First-principles data

| compound | space group | method | remark | result | measured |
|---|---|---|---|---|---|
| FrSbS2 | C2/c | HSE06 | - | computed least direct gap 2.60 eV; computed band gap with spin-orbit coupling 2.56 eV; computed least direct gap with spin-orbit coupling 2.56 eV | - |
| GaRhS3 | Pnma | r²SCAN | - | computed least direct gap 1.76 eV | - |
| V2Zn4O9 | P-3c1 | HSE06 | - | computed least direct gap 2.84 eV; computed band gap with spin-orbit coupling 2.83 eV | - |
| Sr2AgTlI6 | R3 | r2SCAN+rVV10 | - | computed least direct gap 3.45 eV; computed band gap with spin-orbit coupling 2.97 eV | - |
| C16H11F3O | P-1 | r2SCAN+rVV10 | - | computed least direct gap 2.61 eV | - |
| TaPaRb2O6 | P4mm | r²SCAN | - | computed least direct gap 3.38 eV; computed band gap with spin-orbit coupling 3.23 eV | - |
| NiNa2SeS | Cmc2_1 | HSE06 | - | computed least direct gap 2.66 eV; computed band gap with spin-orbit coupling 2.13 eV | - |
| Zn8Y2Ba2O13 | Cm | HSE06 | - | computed least direct gap 3.21 eV; computed band gap with spin-orbit coupling 3.21 eV | - |
| VO2 | P-1 | HSE06 | - | computed least direct gap 2.23 eV | - |
| VZrRbF7 | Cmcm | HSE06 | - | computed least direct gap 3.47 eV | - |
| Rb2K2HgAs2 | R-3m | r2SCAN+rVV10 | - | computed least direct gap 1.02 eV; computed band gap with spin-orbit coupling 0.92 eV | - |
| TlIn5S8 | Cm | r²SCAN | - | computed least direct gap 2.21 eV; computed band gap with spin-orbit coupling 2.11 eV | - |
| UCr2Li3S6 | C2/m | HSE06 | - | computed least direct gap 0.56 eV | - |
| SnAs2Se4 | Cmcm | HSE06 | - | computed least direct gap 0.52 eV; computed band gap with spin-orbit coupling 0.23 eV; computed least direct gap with spin-orbit coupling 0.48 eV | - |
| Cs3SbS3 | P213 | HSE06 | - | computed least direct gap 3.60 eV; computed band gap with spin-orbit coupling 3.49 eV; computed least direct gap with spin-orbit coupling 3.56 eV | - |
| AuK3Br2 | I4/mmm | HSE06 | - | computed least direct gap 3.60 eV; computed band gap with spin-orbit coupling 3.44 eV; computed least direct gap with spin-orbit coupling 3.53 eV | - |
| CaSnN2 | I-42d | HSE06 | - | computed least direct gap 2.31 eV; computed band gap with spin-orbit coupling 2.32 eV; computed least direct gap with spin-orbit coupling 2.32 eV | CaSnN2 (R-3m): band gap 2.3 eV (UV-vis diffuse reflectance) |
| PuPbRb2S4 | P2/m | HSE06 | - | computed least direct gap 1.20 eV | - |
| Ag2FeGeS4 | I-42m | HSE06 | - | computed least direct gap 2.17 eV | - |
| BaNdSn2S6 | Pmc21 | HSE06 | 4f levels left out | computed least direct gap 0.97 eV; computed band gap with spin-orbit coupling 0.97 eV; computed least direct gap with spin-orbit coupling 0.97 eV | - |
| Tl2CaCdCl6 | P4mm | r2SCAN+rVV10 | - | computed least direct gap 4.50 eV; computed band gap with spin-orbit coupling 4.17 eV | - |
| C14H13AgClN5O4 | P2_1/m | HSE06 | - | computed least direct gap 2.85 eV; computed band gap with spin-orbit coupling 2.82 eV | - |
| AuLaO | R-3m | HSE06 | - | computed least direct gap 1.74 eV; computed band gap with spin-orbit coupling 0.90 eV; computed least direct gap with spin-orbit coupling 1.68 eV | - |
| Sn2KSe4 | Cm | HSE06 | - | computed least direct gap 2.26 eV; computed band gap with spin-orbit coupling 2.03 eV; computed least direct gap with spin-orbit coupling 2.22 eV | - |